crystal & space group & system & method & remark & result & observed \\
\hline
(1 0 0)-oriented Sn2BaRb2Se4 surface & C2/m, no. 12 & 8.1 Å thin film & HSE12 & - & CBM depth below vacuum 2.97 eV & - \\
YZn6Ga2 & P4/mmm & Ca substituting for Y, 1 in 4 & DFT-r2SCAN & doubtful & ΔE_sub 0.43 eV & - \\
CeMnSi & P4/nmm & neutral Mn vacancy, 24-atom cell, from the pure elements & DFT-r2SCAN & doubtful: it includes the strain energy of another functional's geometry & formation energy 0.77 eV & - \\
TlHg2WF6 & Immm, no. 71 & - & OFR2 & doubtful: it includes the strain energy of another functional's geometry & E_f -1.80 eV/atom & - \\
Zn3AgAu12 & P4/mmm, no. 123 & - & DFT-HSE06 & - & density of electronic states g(E) within roughly 0.4 eV on either side of the Fermi level 0.234 states/eV per atom & - \\
(1 0 0)-oriented BiNi surface & Cmcm, no. 63 & 7.4 Å thin film & DFT-PBEsol & - & WF 4.23 eV & - \\
(11-20)-oriented Sc4C2SbTe surface & P-6m2, no. 187 & 8.6 Å thin film & DFT-HSE06 & doubtful: it includes the strain energy of another functional's geometry & E_surf 1.20 J m⁻² & - \\
AuPd5V2 & I4/mmm, no. 139 & - & DFT-HSE06 & not the ground state; doubtful: it includes the strain energy of another functional's geometry & E_f -0.49 eV/atom & - \\
(11-20)-oriented Cu4AgPt2 surface & R3m, no. 160 & 4.0 Å thin film & DFT-HSE06 & doubtful: it includes the strain energy of another functional's geometry & E_surf 1.63 J m⁻² & - \\
(10-10)-oriented Ga2Cu3Pd4 surface & P-3m1, no. 164 & 7.2 Å thin film & DFT-HSE06 & - & computed energy gap 0.00 eV & - \\
(11-20)-oriented PdIr2Fe surface & R-3m, no. 166 & 5.4 Å thin film & DFT-r2SCAN & - & WF 4.95 eV & - \\
(1 1 0)-oriented Mo4W3Nb4 surface & C2/m, no. 12 & 8.9 Å thin film & DFT-r2SCAN & - & density of electronic states g(E) within roughly 0.2 eV on either side of the Fermi level 0.723 states/eV per atom & - \\
(1 0 0)-oriented ThAsS surface & P4/nmm, no. 129 & 6.0 Å thin film & TM & - & WF 3.41 eV & - \\
Ca3Ag8 & Im-3m & In substituting for Ag (6-fold site), 1 in 32 & DFT-r2SCAN & - & computed energy of the lowest unoccupied state relative to the highest occupied state 0.000 eV & - \\
FeNaFr2Cl6 & Fm-3m, no. 225 & - & optPBE-vdW & doubtful & hole conductivity effective mass (directional harmonic mean) 2.143 mₑ & - \\
(10-10)-oriented Sn3CdSe4 surface & R-3m, no. 166 & 3.6 Å thin film & DFT-r2SCAN & - & mean nearest-neighbour distance 2.657 Å; z_max − z_min of the slab's atomic positions 3.585 Å; shortest interatomic distance 2.498 Å & - \\
Co3YO6 & C2/m, no. 12 & Mn_Co center (site 1 of 2), 1-in-9 replacement & DFT-HSE06 & doubtful: it includes the strain energy of another functional's geometry & ΔE_sub -0.73 eV & - \\
V3WC4 & Fmm2 & - & DFT-r2SCAN & - & volume 9.6 Å3/atom & - \\
CaGeO3 perovskite & Pnma, no. 62 & P_O center (4-fold site), 1-in-24 replacement & DFT-HSE06 & - & ΔE_sub 7.84 eV & - \\
NiAl7Pd6Pt2La4 & Amm2, no. 38 & middle one of the dopant pairs & DFT-r2SCAN & - & density of electronic states g(E) within roughly 0.4 eV on either side of the Fermi level 0.673 states/eV per atom; E_int of the pair (< 0 for attraction) -0.054 eV & - \\
(1 1 0)-oriented BaKSb surface & F-43m, no. 216 & 17.3 Å thin film & DFT (LDA) & doubtful: it includes the strain energy of another functional's geometry & E_surf 0.39 J m⁻² & - \\
Mn5FeCo6 & Cmmm & (010) surface, 11.9 Å film & HISS & doubtful: it includes the strain energy of another functional's geometry & E_surf 1.00 J m⁻² & - \\
Au2LaGe2 & I4/mmm, no. 139 & neutral V_Au center, cell size N_atoms = 25 & DFT-PBEsol & - & density of electronic states g(E) within roughly 0.4 eV on either side of the Fermi level 0.327 states/eV per atom & - \\
VInCsCl6 & P312, no. 149 & - & HISS & not the ground state & largest atomic spin magnetic moment 2.645 Bohr magnetons & - \\
Au5La4Ca & - & (110) film, ≈10-Å-thick layer, film plane {110} in the underlying cubic frame, outermost Ca exchanged for Sr & DFT-PBEsol & - & WF 2.78 eV & - \\
Pb3SnSe2Te2 & P4mm & neutral Sn-on-Pb antisite (site 2 of 3), 32-atom cell, from the pure elements & TM & doubtful: it includes the strain energy of another functional's geometry & formation energy 0.28 eV & - \\
(0 0 1)-oriented MgGeN2 surface & P21/c, no. 14 & 8.3 Å thin film & HSE12 & - & computed min. direct gap 2.598 eV & MgGeN2 (Pna21): band gap = 4.28 eV (film, optical transmittance) \\
(1 0 1)-oriented FePdOTe surface & P4/nmm, no. 129 & 3.5 Å thin film & DFT-PBEsol & doubtful: the cells may differ in a second way, such as a distortion that only some of them made, so their differences needn't come from the stated change & E_surf 0.61 J m⁻² & - \\
MoPt2-type Pt2W & - & - & DFT (LDA) & - & density of electronic states g(E) within roughly 0.4 eV on either side of the Fermi level 0.520 states/eV per atom & - \\
Zr3CP & Cmcm, no. 63 & - & PET-MAD-S 1.6 (machine-learned potential) & without LO-TO splitting & highest optical phonon frequency at Γ 604 cm-1 & - \\
PdLa2 & R-3m, no. 166 & - & SOGGA & - & volume 29.0 Å3/atom & - \\
SrPo & Fm-3m & - & DFT-r2SCAN & - & computed energy gap 2.00 eV & - \\